Computed values

Calculations on Al4Cu3Ni (space group No. 47) with PET-OMat-S (machine-learned potential) (remark: without LO-TO splitting) yield a highest-frequency Γ mode without LO–TO splitting of 327 1/cm.
Calculations on SiZrO4 (space group I-4m2) (-2.4% biaxial strain in the (001) plane) with GGA-PBE (remark: without LO-TO splitting) yield a highest-frequency Γ mode without LO–TO splitting of 803 1/cm. As measured, unstrained SiZrO4 (zircon, tetragonal, I41/amd) has a highest zone-centre phonon of 1008 cm⁻¹ (Raman spectroscopy).